Simulation summary

| Compound | Space group | Theory | Result | measured |
|---|---|---|---|---|
| SmVO4 | Ia-3d | r2SCAN | formation energy per atom -3.14 eV per atom | - |
| 2H-GaSb | - | HSE06+D3 | theoretical smallest direct band-gap energy E_g,dir 0.81 eV; bandgap calculated with spin–orbit coupling (SOC) 0.55 eV; theoretical density 5.75 g cm⁻³; ΔE vs. competing phases 13 meV/atom | GaSb (F-43m): density = 5.62 g/cm³ (298 K); GaSb (P63mc): band gap = 0.84 eV (nanostructure, monochromated valence EELS onset) |
| cubic K2RhInH6 | No. 225 | r2SCAN | formation energy per atom -0.27 eV per atom | - |
| hexagonal AlRhO3 | No. 194 | HSE06 | theoretical VBM–CBM gap 3.76 eV | - |
| cubic SrOsHgH6 | No. 216 | r²SCAN+rVV10 | theoretical density 8.43 g cm⁻³; energy of cohesion 3.02 eV per atom | - |
| tetragonal PdIn2Sn2 | No. 100 | r2SCAN | theoretical VBM–CBM gap 0.00 eV | - |
| CsCl-type PdIn | - | r²SCAN+rVV10 | theoretical density 10.69 g cm⁻³; ΔE vs. competing phases -6 meV/atom; energy of cohesion 4.13 eV per atom; DOS at E_F 0.31 per eV per atom | - |
| tetragonal NaGaGeO4 | No. 82 | HSE06 | theoretical smallest direct band-gap energy E_g,dir 5.33 eV | - |
| cristobalite-type BAsO4 | No. 82 | an optimally tuned hybrid (PBE-based, with a spin-orbit correction) | theoretical difference between the minimum direct gap and the fundamental gap with the optimally tuned hybrid functional 0.38 eV | - |
| (H3O)PbI3 | P63 | HSE06 | theoretical VBM–CBM gap 3.94 eV | - |
| NaCl-type CsF | - | r²SCAN+rVV10 | formation energy per atom -2.92 eV per atom | formation enthalpy = -530.8 kJ/mol (B1, 298 K) |
| tetragonal Cs3Ga8Sn | No. 119 | r2SCAN | theoretical density 5.34 g cm⁻³; ΔE vs. competing phases 43 meV/atom; energy of cohesion 2.53 eV per atom; DOS at E_F 0.39 per eV per atom | - |